| crystal | space group | case | method | volume per atom [Å³ per atom] | measured |
|---|---|---|---|---|---|
| Sn4InPdAu2 | P2/m | - | SevenNet-l3i5 (machine-learned potential) | 24 | - |
| gamma-germanium nitride | Fd-3m | - | GGA-PBEsol | 10 | - |
| TaTi | R-3m | - | EAM (force field) | 18 | - |
| ZrAl2SrO6 | Imm2 | +0.8% (001) biaxial strain | GGA-PBE | 11 | - |
| Co7AuIn4 | P2/m | - | GGA-PBEsol | 14 | - |
| AlGa2PAs2 | I-4m2 | - | GGA-PBEsol | 22 | - |
| Ag5MnCa3 | R-3 | - | GGA-PBE | 23 | - |
| Pb2Cs2Cl3Br3 | P-4m2 | - | PET-OMAD-S (machine-learned potential) | 38 | - |
| Ta2Nb2VN5 | C2/m | at 9 GPa | GGA-PBE | 10 | - |
| RbCsCl2 | P4/mmm | - | PBE+D3(BJ) | 33 | - |
| AlVN2H | P-6m2 | - | GGA-PBEsol | 9 | - |
| AlGaN2 | P3m1 | P3m1 ordered phase, 50% dissimilar pairs | GGA-PBE | 11 | - |
| BiHfSrKO6 | F-43m | +0.75% (111) biaxial strain | GGA-PBE | 15 | - |
| Zr2BiKO6 | P4/mmm | - | MACE-MPA-0 (machine-learned potential) | 15 | - |
| Ba2YInSe5 | Cmc21 | +4.5% biaxial strain in the (001) plane | r²SCAN | 32 | unstrained Ba2YInSe5 (Cmc21): volume = 29.37 Å³/atom (153 K, diffraction) |
| WMoP2I2 | P-6m2 | at 8 GPa | PBE+D3(BJ) | 18 | - |
| InGaAl2As2Sb2 | Pm | - | SevenNet-l3i5 (machine-learned potential) | 28 | - |
| Pt3CoSi4 | Pm | +1% (001) biaxial strain | r²SCAN | 14 | - |
| Co9Fe | P-6m2 | uniaxial strain ε = +4.5% along [1-100] | SevenNet-0 (machine-learned potential) | 11 | - |
| Co3CAs | Cmcm | - | GGA-PBE | 10 | - |
| InCsP2S6 | Imm2 | - | GGA-PBE | 32 | - |
| MnNaCsF6 | F-43m | - | GGA-PBEsol | 17 | - |
| SnGe2Si3N8 | C2/m | +3.6% uniaxial strain along [100] | PET-OMat-S (machine-learned potential) | 10 | - |
| GeSi9 | I-4m2 | - | GGA-PBE | 21 | - |